{"formula": "C5 Nb1 Si4", "sg": "Imm2, No. 44", "xc": "MACE-MPA-0 (machine-learned potential)", "volume [Å³/atom]": 11.2}
{"formula": "TlPb2 intermetallic", "sg": "P6/mmm, No. 191", "xc": "vdW-DF-cx", "volume [Å³/atom]": 30.8}
{"formula": "B20 CoGe", "sg": "P213", "xc": "SevenNet-0 (machine-learned potential)", "volume [Å³/atom]": 12.6}
{"formula": "hafnium niobium carbide (HfNb4C5)", "sg": "R-3m, No. 166", "case": "-1.2% biaxial strain in the (0001) plane", "xc": "MACE-MPA-0 (machine-learned potential)", "volume [Å³/atom]": 11.4}
{"formula": "tetragonal perovskite strontium zirconate", "xc": "rigid-ion Morse (force field)", "volume [Å³/atom]": 14.1, "expt.": "SrZrO3 (Pnma): volume 13.79 Å³/atom (diffraction)"}
{"formula": "potassium niobium sulfide (KNbS3)", "sg": "R3m, No. 160", "xc": "r2SCAN meta-GGA", "volume [Å³/atom]": 23.9}
{"formula": "ordered TiGe0.5Si0.5O4", "sg": "C2/m, No. 12", "xc": "DFT (PBEsol)", "volume [Å³/atom]": 9.5}
{"formula": "ordered Ge0.7Si0.3", "sg": "R3m, No. 160", "case": "-1% uniaxial strain along [11-20]", "xc": "Tersoff (force field)", "volume [Å³/atom]": 21.7}
{"formula": "barium titanium niobium oxide (Ba2TiNbO6)", "sg": "P4/mmm, No. 123", "case": "-2% uniaxial strain along [100]", "xc": "vdW-DF-cx", "volume [Å³/atom]": 13.1}
{"formula": "ordered Ge0.25Si0.75O2", "sg": "P321, No. 150", "case": "P321 order with 12% unlike pairs", "xc": "r2SCAN meta-GGA", "volume [Å³/atom]": 16.3}
{"formula": "zirconium tetrachloride (ZrCl4)", "sg": "P2/c, No. 13", "xc": "r2SCAN+D3(BJ)", "volume [Å³/atom]": 27.3, "expt.": "volume 27.82 Å³/atom (diffraction)"}
{"formula": "copper (Cu)", "xc": "DFT (PBE)", "volume [Å³/atom]": 11.8, "expt.": "volume 11.81 Å³/atom (diffraction)"}
{"formula": "Ti2MoWSi8", "sg": "C222", "xc": "MACE-MPA-0 (machine-learned potential)", "volume [Å³/atom]": 13.7}
{"formula": "Mo1 N6 Nb2 Ta2 V1", "sg": "P-6, No. 174", "case": "+3% uniaxial strain along [0001]", "xc": "DFT (PBEsol)", "volume [Å³/atom]": 10.9}
{"formula": "lead hafnium zirconium selenide (Pb3HfZr2Se9)", "sg": "P3m1, No. 156", "xc": "MACE-MPA-0 (machine-learned potential)", "volume [Å³/atom]": 30.3}
{"formula": "indium gallium zinc oxide (ZnInGaO4)", "sg": "R3m, No. 160", "xc": "DFT (PBEsol)", "volume [Å³/atom]": 11.7}